1. copper germanium selenide (Cu2GeSe3) [Cc, #9], under uniaxial strain of +1% in the [100] direction: PET-OMat-S (machine-learned potential) volume per atom 22.4 A^3/atom [experiment: unstrained Cu2GeSe3 (Cc): volume = 21.48 Å³/atom (293 K, diffraction)]
2. LiLuNiSn [F-43m]: LAK volume per atom 17.3 A^3/atom
3. Sc4ZrAu [P4/mmm, #123]: r2SCAN meta-GGA volume per atom 23.0 A^3/atom
4. NbNi2Al5 [I4/mmm, #139]: HSE06 hybrid DFT volume per atom 13.8 A^3/atom
5. copper(II) oxide (CuO) [P3221, #154]: DFT-LDA volume per atom 8.8 A^3/atom [experiment: CuO (C2/c): volume = 9.85 Å³/atom (diffraction)]
6. AlGaS3 [R3m]: PET-OMAD-S+D3(BJ) (machine-learned potential) volume per atom 17.4 A^3/atom
7. GeSnTe2 [P4/mmm, #123]: DFT-LDA volume per atom 28.6 A^3/atom
8. WPO5 [C2/c, #15]: PET-MAD-S 1.6 (machine-learned potential) (remark: doubtful: it relaxed to a cell whose proportions differ from the given one's by over 8%) volume per atom 12.3 A^3/atom [experiment: WPO5 (Pna21): volume = 13.67 Å³/atom (diffraction)]
9. In4NP2As [P3m1, #156]: r2SCAN meta-GGA volume per atom 23.7 A^3/atom
10. Sn8Ge7Si [P3m1, #156]: GFN1-xTB (tight binding) volume per atom 28.5 A^3/atom
11. PbCdSe2 [P4/mmm]: DFT (PBEsol) volume per atom 25.4 A^3/atom
12. anticotunnite dimagnesium silicide: BEEF-vdW volume per atom 19.7 A^3/atom [experiment: Mg2Si (Fm-3m): volume = 21.22 Å³/atom (diffraction)]
13. Al4N2PSb [R3m, #160]: rev-vdW-DF2 volume per atom 16.3 A^3/atom
14. tungsten trisulphide (WS3) [Pm-3m, #221], under uniaxial strain of -0.5% in the [111] direction: r2SCAN meta-GGA (remark: doubtful: the k-mesh, or the interpolation on it, may be too coarse) volume per atom 25.4 A^3/atom
15. Ga2Al2NP3 [P3m1]: DFT (PBEsol) volume per atom 17.7 A^3/atom
16. Sc3CuAu [P2/m, #10]: r2SCAN meta-GGA volume per atom 20.8 A^3/atom